Computed values

GaInN₂ [#160] (+1.5% (0001) biaxial strain) was studied in PET-OMat-S (machine-learned potential), where its volume per atom equals 14.2 A^3/atom. B2 TiPd [Pm-3m] was studied in EAM (force field), where its volume per atom equals 16.8 A^3/atom. When TiPd (Pm-3m) is measured, the volume is 16.08 Å³/atom (diffraction). BiIn₂Sb [#160] (+0.8% (0001) biaxial strain) was studied in PET-OMAD-S (machine-learned potential), where its volume per atom equals 36.6 A^3/atom. GeSi [#187] (-0.5% (101̄0) biaxial strain) was studied in GFN1-xTB (tight binding), where its volume per atom equals 23.0 A^3/atom. C₆Si₅Sn [#156] (-1.5% uniaxial deformation along [112̄0]) was studied in LDA, where its volume per atom equals 11.0 A^3/atom. Within PBEsol, rhombohedral B4C [R-3m] is found to have a volume per atom of 7.3 A^3/atom. O₂Si [#181] (+2.4% uniaxial deformation along [11̄00]) was studied in PET-OMat-S (machine-learned potential), where its volume per atom equals 14.1 A^3/atom. As measured, unstrained O2Si (P6222) has a volume of 13.23 Å³/atom (diffraction). AlGa₄InP₆ [#146] was studied in r2SCAN+D3(BJ), where its volume per atom equals 20.9 A^3/atom. Within MACE-MPA-0 (machine-learned potential), Ni₃PtSi₄ [#4] is found to have a volume per atom of 13.0 A^3/atom. Within SevenNet-l3i5 (machine-learned potential), AlGa₅N₅Sb [#8] is found to have a volume per atom of 14.8 A^3/atom. Hf3N2O3 [Cmcm] (+1.5% uniaxial strain along [001]) was studied in r²SCAN, where its volume per atom equals 13.9 A^3/atom. GeLi₄O₆Si [#8] was studied in PBEsol, where its volume per atom equals 10.2 A^3/atom. PbFeO2 [P4/mmm] was studied in PBE, where its volume per atom equals 14.3 A^3/atom. Within SevenNet-l3i5 (machine-learned potential), CoMgO₂ [#166] (pressure: 6 GPa) is found to have a volume per atom of 9.3 A^3/atom. Within WC, CdMgSe₃Zn [#156] is found to have a volume per atom of 25.5 A^3/atom. Within PET-OMat-S (machine-learned potential), Sc3TlC [Pm-3m] is found to have a volume per atom of 18.9 A^3/atom. Within PBE, CSiV₂ [#166] is found to have a volume per atom of 11.6 A^3/atom. LuNi₄P₂ [#136] was studied in MACE-MPA-0 (machine-learned potential), where its volume per atom equals 12.7 A^3/atom. HfO₆Pb₂Ta [#123] (+0.5% (001) biaxial strain) was studied in PET-OMAD-S (machine-learned potential), where its volume per atom equals 13.6 A^3/atom. BaHfO₂S [#123] (pressure: 3 GPa) was studied in SevenNet-l3i5 (machine-learned potential), where its volume per atom equals 17.9 A^3/atom. Within PET-OMAD-S (machine-learned potential), As₄Ga₅InN₂ [#6] is found to have a volume per atom of 19.2 A^3/atom. Within PBEsol, GaAs [P63/mmc] (at 12 GPa) is found to have a volume per atom of 16.8 A^3/atom. As measured, GaAs (F-43m) at ambient pressure has a volume of 22.59 Å³/atom (diffraction). Within PBE, Au₂In₃Sb [#160] (-1.5% (0001) biaxial strain) is found to have a volume per atom of 25.7 A^3/atom. Within PET-OMAD-S (machine-learned potential), Au3In2Ag [C2/m] (at 4 GPa) is found to have a volume per atom of 18.0 A^3/atom. MoN₂Nb [#164] (+2% uniaxial deformation along [0001]) was studied in PBE, where its volume per atom equals 10.6 A^3/atom. WMoS6 [Amm2] (+4.5% biaxial strain in the (001) plane) was studied in rVV10, where its volume per atom equals 22.7 A^3/atom. Within PBEsol, rutile NbO₂ is found to have a volume per atom of 11.6 A^3/atom. When NbO2 (I41/a) is measured, the volume is 11.69 Å³/atom (diffraction). δ-NNb was studied in r²SCAN, where its volume per atom equals 11.0 A^3/atom. Measurements on NNb (Fm-3m) find a volume of 10.57 Å³/atom (diffraction). AgAu₃Pd₂ [#12] (-0.5% (001) biaxial strain) was studied in r²SCAN, where its volume per atom equals 16.5 A^3/atom. Within GFN1-xTB (tight binding), 1T-TiSe2 [P-3m1] (at 3 GPa) (remark: doubtful: it relaxed to a cell whose proportions differ from the given one's by over 8%) is found to have a volume per atom of 18.6 A^3/atom. Experimentally, TiSe2 (P-3m1) at ambient pressure has a volume of 21.80 Å³/atom (diffraction). GeS₄Se₄Sn₂Ti [#5] was studied in r²SCAN, where its volume per atom equals 28.6 A^3/atom. Within PBE, cubic Na₂O₄W (pressure: 10 GPa) is found to have a volume per atom of 12.3 A^3/atom. As measured, Na2O4W (Fd-3m) at ambient pressure has a volume of 13.59 Å³/atom (298 K, diffraction).